Formula, Space group, Case, measured, Theory, Remark, Result
AlAs (aluminium arsenide), -, "thin (10-10)-oriented layer, thickness ~14 Å, N replacing the outermost As atoms", -, LDA, -, conduction band minimum below the vacuum level 4.0 eV
HfPtS2Se2(1 1 0), "Imm2, orthorhombic", 5.3-Å-thick slab, -, HSE06+D3(BJ)-ATM, -, E_vac − E_VBM 6.1 eV
MnCoPtNi, "Pmm2, orthorhombic", -, -, SevenNet-0 (machine-learned potential), -, "arithmetic mean of the Voigt and Reuss shear moduli 62.35 GPa; Hill-averaged Young's modulus 164.0 GPa; Poisson's ratio (Hill) 0.315; speed of sound (longitudinal, polycrystalline) 4.308 km s⁻¹; isotropic aggregate V_S 2.237 km s⁻¹; Θ_D (elastic) 323.3 K"
CdHgS2(11-20), "R3m, rhombohedral", 6.3-Å-thick slab, -, PBE, -, specific surface energy 0.3 J m⁻²
Mg2SiGeO6, Cm, -, -, LDA, -, energy relative to the composition-weighted average of MgSiO3 and MgGeO3 in their C2/m forms 14.68 meV/atom
Mn3NiTi2O8, "R-3m, rhombohedral", -, -, LDA, not the ground state, magnetic moment 1.0 μ_B/atom
Ta3NbV2N6, P3, -, -, PET-OMAD-S (machine-learned potential), -, arithmetic mean of the Voigt and Reuss shear moduli 167.8 GPa; Hill-averaged Young's modulus 423.3 GPa; highest Γ-point phonon frequency of the simulation cell 724.0 cm⁻¹; energy relative to the composition-weighted average of TaNbN2 and TaVN2 in their P31m forms 4.309 meV/atom
FeSi-type manganese silicide(0 0 1), -, 4.5-Å-thick slab, -, PW91, -, magnetic moment 1.1 μ_B/atom
TiSiC2, "P3m1, trigonal", "In incorporated on the Ti sublattice (In_Ti) (site 3 of 3), substituted fraction x = 1/9", -, LDA, doubtful: it includes the strain energy of another functional's geometry, energy of substitution 3.2 eV
K2NaCl3, P-3m1, "Pb substituting for Na, 1 in 4", -, revPBE, -, net magnetic moment of the simulation cell (spin only) 1 μ_B; maximum site-projected spin moment 0.626 μ_B
Mo2S3Se, "P2/m, monoclinic", "free-standing 2D crystal, 2L", -, PBE+D3(BJ), -, cleavage energy 0.5 J m⁻²
Sn2GeSiO8, "Pmmm, orthorhombic", -, -, r²SCAN, -, a-axis length 3.001 Å; unit-cell edge length b 6.450 Å; c 6.475 Å; density 6.177 g/cm3; mean nearest-neighbor separation 1.912 Å; average distance between Si and its 6 nearest neighbours 1.896 Å
Sc3GaN4, "R-3m, rhombohedral", "O incorporated on the N sublattice (O_N) (next to 3 Ga and 3 Sc), substituted fraction x = 1/16", -, r2SCAN+D3(BJ)-ATM, -, calculated largest gap near E_F 0.946 eV; calculated ε(lowest unoccupied) − ε(highest occupied) 0.000 eV
Si12CN15, "P3, trigonal", -, -, PBEsol0, -, calculated ε(lowest unoccupied) − ε(highest occupied) 3.328 eV; maximum site-projected spin moment 0.383 μ_B
BiSc3Se2Te4, -, free-standing 2D crystal, -, PBEsol0, doubtful, conduction band minimum below the vacuum level 4.7 eV
skippenite (Bi2Se2Te), R-3m, "sheet, 3 layers", "bulk Bi2Se2Te (alloy, R-3m): band gap 0.25 eV (ARPES at 10-80 K)", PBE+D3(BJ), -, calculated band gap 0.6 eV
Ti2Zr3N5, "Immm, orthorhombic", -, -, revPBE, -, electronic DOS in a window of about ±0.4 eV centered on the Fermi energy 0.391 states/eV per atom
In3P2Sb, Imm2, "(010) surface, 13.1 Å film", -, r2SCAN+rVV10, -, conduction band minimum below the vacuum level 4.2 eV
TlInS2-II, R-3m, "neutral In-on-Tl antisite, 28-atom cell, from the pure elements", -, PET-OMAD-S (machine-learned potential), -, formation energy 0.3 eV
Bi2SSeTe, "R3m, rhombohedral", -, -, LDA, -, elastic stiffness c33 51.00 GPa; elastic stiffness c44 30.09 GPa
TiMoN2, P3m1, "Sb substituting for Mo (site 1 of 2), 1 in 8", -, PBEsol, -, "a-axis length 2.880 Å; c 11.03 Å; ⟨d_NN⟩ (dopant site, 6-fold coordination) 2.293 Å; volumetric strain based on volume per atom 2.495 %"
LuInO3, R-3, "(0001) surface, 9.8 Å film", -, r²SCAN, -, mean nearest-neighbor separation 2.117 Å; slab thickness d between the centres of the outermost atoms 8.384 Å; min. internuclear distance 2.034 Å
Zr2TaNb2N5, Imm2, -, -, PBE, -, electronic DOS in a window of about ±0.4 eV centered on the Fermi energy 0.399 states/eV per atom
HfZrMn4, "P6_3mc, hexagonal", -, -, PBE, doubtful: it includes the strain energy of another functional's geometry, formation energy from the elements -0.2 eV/atom
K4HgP2, "R-3m, rhombohedral", "Na incorporated on the K sublattice (Na_K) (10-fold site), substituted fraction x = 1/16", -, PBEsol, -, calculated largest gap near E_F 0.943 eV; calculated ε(lowest unoccupied) − ε(highest occupied) 0.943 eV
Ta2AsP(1 0 0), "Imm2, orthorhombic", 8.4-Å-thick slab, -, PBEsol, -, electronic DOS in a window of about ±0.2 eV centered on the Fermi energy 0.559 states/eV per atom
TaNbO5, "P2_1/m, monoclinic", "N incorporated on the O sublattice (N_O) (next to 1 Nb and 1 Ta), substituted fraction x = 1/20", -, PBE, -, energy of substitution 4.7 eV
MgZn2Te3, P3m1, -, -, SCAN, -, calculated band gap 1.8 eV
BN (boron nitride), "P-6m2, hexagonal", -, "BN (hexagonal (h-BN), P63/mmc): smallest direct gap 6.45 eV (film, doped, 300 K, photocurrent excitation spectroscopy)", HSE06@PBE, -, calculated minimum direct band gap 5.835 eV
Li2CaAg3, P-3m1, -, -, PET-OMat-S (machine-learned potential), -, "arithmetic mean of the Voigt and Reuss shear moduli 15.57 GPa; Hill-averaged Young's modulus 40.92 GPa; highest Γ-point phonon frequency of the simulation cell 334.5 cm⁻¹; Poisson's ratio (Hill) 0.314; speed of sound (longitudinal, polycrystalline) 3.328 km s⁻¹; isotropic aggregate V_S 1.733 km s⁻¹"
Ga5AlN6, "P31m, trigonal", "neutral Al self-interstitial (Al_i), 36-site supercell, all Δμ = 0 relative to the elemental phases", -, SCAN, doubtful: it includes the strain energy of another functional's geometry, formation energy 6.5 eV
WRuN, "P4/nmm, tetragonal", -, -, r2SCAN+rVV10, -, formation energy from the elements -0.1 eV/atom